Simulation summary

formula & symmetry & system & theory & remark & result & expt. \\
\hline
Al₆Te₂SSe₃ & - & arsenic substituting for selenium (As_Se) (site 2 of 2) in a sheet, 1/9 substitution & DFT (PBEsol) & doubtful & EA 5.1 eV & - \\
CsCl-type CsH & - & (110) surface, t_film = 5.4 Å & DFT (PBE) & - & distance between the top and bottom atomic planes of the slab 2.695 angstrom; closest atom–atom distance 3.118 angstrom & - \\
LaLuO₃ & #156 & - & LAK & - & theoretical direct gap Eg,dir 5.060 eV & LaLuO3 (Pnma): optical gap 5.6 eV (at an unstated temperature, on a single crystal) \\
K₃NaIn₂Al₂ & #115 & - & PET-MAD-S 1.6 (machine-learned potential) & - & bulk modulus 23 GPa & - \\
In₄PAs₂Sb & #160 & neutral phosphorus vacancy defect (Vac_P), 32-atom cell, μi = μi(pure element) & DFT (PBE) & - & defect formation enthalpy ΔHf 1.6 eV & - \\
Al₄Te₂SeS & #156 & neutral selenium-on-sulfur antisite defect (Se_S), 32-atom cell, μi = μi(pure element) & r2SCAN+D3(BJ) & doubtful: it includes the strain energy of another functional's geometry & defect formation enthalpy ΔHf 0.3 eV & - \\
B1 ScP & - & (001) surface, t_film = 10.6 Å & DFT (PBE) & - & work function φ 4.4 eV & - \\
Mn₄Al₁₁ & #2 & cobalt substituting for manganese (Co_Mn) (site 1 of 2), 1/8 substitution & DFT (PBE) & - & cell parameter a 5.039 angstrom; lattice parameter b 5.021 angstrom; c 8.750 angstrom; average distance from the dopant site to its 10 nearest neighbors 2.617 angstrom; change in average atomic volume -0.415 % & - \\
LiBe₂PbGe & #129 & - & PET-MAD-S 1.6 (machine-learned potential) & without LO-TO splitting & highest-frequency Γ mode without LO–TO splitting 541 cm^-1 & - \\
beta-PbO & #57 & nanosheet, 2-layer & HSE06@PBE & - & theoretical direct gap Eg,dir 3.559 eV & bulk PbO (P4/nmm): smallest direct gap 2.84 eV (300 K, optical absorption) \\
Ta₂NbN₃ & #189 & (101̄0) surface, t_film = 13.5 Å & DFT (PBE) & doubtful: it includes the strain energy of another functional's geometry & surface formation energy 3.3 J m-2 & - \\
Bi₂InSbS₂Te₄ & #6 & - & DFT-LDA & - & formation energy -0.3 eV/atom & - \\
Ga5Al2Sb7 & Imm2 & neutral Li interstitial, 28-atom cell, from the pure elements & optB88-vdW & doubtful: it includes the strain energy of another functional's geometry & defect formation enthalpy ΔHf 0.0 eV & - \\
SrBiSbO₆ & #149 & (112̄0) surface, t_film = 10.9 Å & DFT (PBEsol) & - & surface formation energy 1.1 J m-2 & - \\
RuNiSi₂ & #4 & (100) surface, t_film = 9.1 Å & r2SCAN meta-GGA & - & surface formation energy 2.6 J m-2 & - \\
CrAsBr & #156 & nanosheet, 4-layer & rev-vdW-DF2 & - & energy of cleavage 0.4 J m-2 & - \\